formula  symmetry  system  theory  remark  result  lab value
tetragonal NiSe  P42/mmc  ε_[001] = +1.5%, uniaxial  r²SCAN+SOC  -  calculated Eg 0.0 eV  -
monoclinic LaCu2InO4  C2/m  biaxial ε∥ = +2%, (001) plane  r2SCAN  -  volume 16 Å3/atom  -
orthorhombic TaIrS4  Pmn21  -  PBE+D3(BJ)  -  calculated Eg 0.2 eV  -
orthorhombic CoMnCSe  Pmn21  in the CoMnCTe lattice  r2SCAN  doubtful  near-Fermi-level density of states (DOS, window half-width ≈ 0.2 eV) 0.419 states/eV per atom; spin polarisation near the Fermi level 14.68 %; maximum atom-resolved spin moment 2.862 μ_B  -
CsCl-type FeRh  -  biaxial ε∥ = -4.5%, (001) plane  PBEsol  -  magnetization M 2.0 μB per atom  unstrained FeRh (CsCl-type, Pm-3m): saturation moment per atom = 1.85 μB (polycrystal, 52.0 at.% Rh; high-temperature ferromagnetic phase, extrapolated to 0 K, magnetization)
h-BN  P63/mmc  +3% biaxial strain in the (0001) plane  r2SCAN  -  calculated Eg^dir 3.927 eV  BN (hexagonal (layered), P63/mmc): smallest direct gap = 6.42 eV (film, 300 K, photocurrent excitation spectroscopy)
rhombohedral AgBiSe2  R-3m  -  PET-OMat-S (machine-learned potential)  -  relative energy E_rel (reference: P4/mmm structure) -94.78 meV atom⁻¹  -
tetragonal CsN3  P4/mmm  -  GW (G0W0 from PBE)  -  calculated Eg^dir 6.224 eV  -